Simulation summary

We ran DFT-PBEsol on FeIr7 [Fm-3m] (at 5 GPa) (remark: not the ground state; without LO-TO splitting) and found that its ω$_{max}$(Γ) is 221 cm^-1. We ran HSE06+D3(BJ) on CaMnAs [P4/nmm] (on the lattice of BaMnAs) (remark: doubtful: it relaxed to a cell whose proportions differ from the given one's by over 8%) and found that its calculated E$_g$ is 0.0 eV. We ran DFT-r2SCAN on ordered Ga$_{0.75}$Al$_{0.25}$P$_{0.5}$Sb$_{0.5}$ [P3m1] and found that its DOS near E$_F$ (about ±0.2 eV) is 0.026 states/eV per atom. We ran HISS on Sr6Cu2AuBi3 [Immm] (on the lattice of Ca6Cu2AuBi3) and found that its calculated smallest direct gap is 0.574 eV. When alpha-MoO3 [Pnma] is calculated with MACE-MPA-0 (machine-learned potential) (remark: doubtful), the mean atomic volume is 14 Å³ per atom. Experimentally, MoO3 (Pnma) has a volume of 12.69 Å³/atom (diffraction). When ordered Cd$_{0.125}$Zn$_{0.875}$S$_{0.75}$Se$_{0.25}$ [P3m1] is calculated with Stillinger-Weber (force field), the VRH shear modulus G is 32.38 GPa, the isotropic Young's modulus in the Voigt–Reuss–Hill (VRH) scheme is 85.75 GPa, the stiffness matrix element C11 is 123.3 GPa, the stiffness matrix element C12 is 58.27 GPa, the stiffness matrix element C13 is 57.97 GPa and the stiffness matrix element C33 is 138.2 GPa. We ran rSCAN on RbAg$_2$H$_2$F [I4/mmm] and found that its formation energy from the elements is -0.5 eV per atom. When RbCrF$_6$ [R-3] (-1.2% biaxial strain in the (0001) plane) is calculated with DFT-r2SCAN (remark: without LO-TO splitting), the ω$_{max}$(Γ) is 663 cm^-1. We ran DFT-r2SCAN on Na$_2$PdH$_6$ [Fm-3m] (+3% uniaxial strain along [001], other dimensions held) and found that its calculated smallest direct gap is 4.005 eV. We ran vdW-DF-cx on Mg$_2$HfS$_3$O [Cm] and found that its calculated smallest direct gap is 2.257 eV. When CsSnH [P21/m] is calculated with DFT-PBEsol, the lowest zone-centre optic mode frequency (negative when imaginary) is 48.83 cm^-1. When MgCdGe$_2$BiAs$_3$ [P1] is calculated with DFT-HSE06 (remark: doubtful: it includes the strain energy of another functional's geometry), the energy relative to the composition-weighted average of MgCdGe$_2$As$_4$ and MgCdGe$_2$Bi$_4$ in their I-4 forms is 21.78 meV/atom. When ordered Hf$_{0.5}$Zr$_{0.5}$O$_2$ [Cmmm] is calculated with DFT-r2SCAN, the calculated density is 7.307 g/cm³, the avg. NN distance r$_{NN}$ is 2.085 Å, the lattice constant a is 6.842 Å, the lattice parameter b is 6.858 Å, the unit cell dimension c is 3.233 Å and the mean distance d$_{avg}$ of the 6 nearest atoms from the Zr site is 2.104 Å. We ran DFT-HSE06 on PtInF$_6$ [C2/m] (remark: doubtful: it includes the strain energy of another functional's geometry) and found that its formation energy from the elements is -1.8 eV per atom. We ran DFT-r2SCAN on Ti$_2$SnO$_6$ [Ima2] (remark: doubtful: two programs disagree under PBEsol) and found that its lattice parameter b is 5.311 Å. When Zn$_3$Ir [I4/mmm] is calculated with DFT-PBEsol, the calculated E$_g$ is 0.0 eV.